Calculated properties

DFT-PBEsol run on AlNi₂Ti₂Sb (R3m), (0001) plane strained biaxially by +0.8% finished: unit-cell parameter a = 4.099 Å, unit-cell edge length c = 19.94 Å, mass per unit volume = 6.212 g cm⁻³, nearest-neighbor distance averaged over all atoms = 2.438 Å, shortest center-to-vertex distance in the Ti coordination polyhedron = 2.351 Å, longest Ti bond length in the first coordination shell = 2.951 Å
PET-OMAD-S (machine-learned potential) run on C54 TiSi₂ (Fddd) finished: mean atomic volume = 13.8 Å³ per atom; vs experiment: volume 14.14 Å³/atom (diffraction)
r2SCANh run on Zr₃HfO₈ (P4̄m2) finished: calculated direct gap E_g,dir = 5.538 eV
DFT (r2SCAN) run on Ti₉ZrGe₆ (Amm2) finished: longest Ge bond length in the first coordination shell = 3.105 Å